Simulation summary

Q: What does DFT-r2SCAN give for Ag4AlZn2 in I4/mmm?
A: The heat of formation is 0.02 eV per atom.

Task: estimate the PET-OMat-S (machine-learned potential) result for Mo3WZr2 in R-3m.
Answer: heat of formation -0.13 eV per atom

Task: estimate the DFT-HSE06 result for SnSi4GeC4 in Cm.
Answer: heat of formation 0.20 eV per atom

In the lab, TaAl (phase not stated) shows a formation enthalpy of -19.2 kcal/mol (298 K).
Q: What does optB88-vdW give for TaAl in I41/amd (remark: doubtful: it includes the strain energy of another functional's geometry)?
A: The heat of formation is -0.17 eV per atom.

Q: What does DFT-PBEsol give for FLuSe in P4/nmm?
A: The heat of formation is -2.77 eV per atom.

In the lab, Bi2Se3 (R-3m) shows a formation enthalpy of -139.6 kJ/mol (powder, 298 K, EMF of concentration cells).
Task: estimate the HSE06+D3(BJ) result for Bi2Se3 in P-3m1.
Answer: heat of formation -0.41 eV per atom

Task: estimate the MS-B86bl result for CoLu2MgO6 in R-3 (remark: doubtful: it includes the strain energy of another functional's geometry).
Answer: heat of formation -2.44 eV per atom

Task: estimate the DFT (LDA) result for AlGaRh4Si4 in C2/m (remark: doubtful: it includes the strain energy of another functional's geometry).
Answer: heat of formation -0.66 eV per atom

Q: What does DFT-PBEsol give for Br3ClCsInRb2 in Pm?
A: The heat of formation is -1.59 eV per atom.

Q: What does SevenNet-0 (machine-learned potential) give for Cd2Ni3Si in R-3m?
A: The heat of formation is -0.24 eV per atom.

Q: What does DFT-r2SCAN give for Mg4O5Zn in R-3m?
A: The heat of formation is -2.68 eV per atom.

Task: estimate the rSCAN result for LaAlCO in R-3m (remark: doubtful: it includes the strain energy of another functional's geometry).
Answer: heat of formation -1.67 eV per atom

Task: estimate the LAK result for Ti3Cu2Zn in P4/mmm (remark: doubtful: it includes the strain energy of another functional's geometry).
Answer: heat of formation -0.09 eV per atom

Task: estimate the PET-MAD-S 1.6 (machine-learned potential) result for Ta2NbV2 in Amm2.
Answer: heat of formation 0.00 eV per atom

Q: What does AM05 give for CuSiV2 in P4/mmm?
A: The heat of formation is -0.32 eV per atom.

Q: What does DFT-HSE06 give for MgCdSi2Sb2As2 in C2?
A: The heat of formation is -0.16 eV per atom.

Task: estimate the r²SCAN-L result for MgNbPt2 in P4/mmm.
Answer: heat of formation -0.75 eV per atom

Q: What does r²SCAN+D3(BJ) give for NbS6Sn2 in R-3?
A: The heat of formation is -0.75 eV per atom.

Task: estimate the DFT-HSE06 result for PtNi5 in P-6m2 (remark: doubtful: the cell isn't fully relaxed).
Answer: heat of formation -0.01 eV per atom

Q: What does SCAN+rVV10 give for InSSeY in R3m?
A: The heat of formation is -1.56 eV per atom.

Task: estimate the DFT-HSE06 result for O4SnZr in Pc.
Answer: heat of formation -2.60 eV per atom

Q: What does DFT-r2SCAN give for Al4BaSr in F-43m?
A: The heat of formation is -0.25 eV per atom.

Q: What does MS-B86bl give for KAsF6 in R-3?
A: The heat of formation is -2.29 eV per atom.

Task: estimate the mBEEF result for AlCaCu in I4/mmm.
Answer: heat of formation -0.29 eV per atom

Q: What does SCAN+rVV10 give for Li2YLuS4 in I-4m2?
A: The heat of formation is -2.16 eV per atom.

Task: estimate the PET-OMat-S (machine-learned potential) result for Mg2Zn2SeTe3 in P-4m2.
Answer: heat of formation -0.71 eV per atom

Q: What does DFT-r2SCAN give for Lu2O2Pt in I4/mmm?
A: The heat of formation is -2.78 eV per atom.

When Ag2CdSnS4 (phase not stated) is measured, the formation enthalpy is -383.3 kJ/mol, or -0.4966 eV/atom (298 K).
Task: estimate the DFT-PBEsol result for Ag2CdSnS4 in I-42m.
Answer: heat of formation -0.36 eV per atom

Task: estimate the SCAN+rVV10 result for MgPdPtSn in F-43m.
Answer: heat of formation -0.74 eV per atom

Task: estimate the DFT-r2SCAN result for Ag2BiGaO4 in P-3m1.
Answer: heat of formation -0.93 eV per atom

Task: estimate the DFT-HSE06 result for B2Ga2P3Sb in R3m.
Answer: heat of formation -0.15 eV per atom

Q: What does PET-MAD-S 1.6 (machine-learned potential) give for CuPF6 in Fm-3m?
A: The heat of formation is -2.35 eV per atom.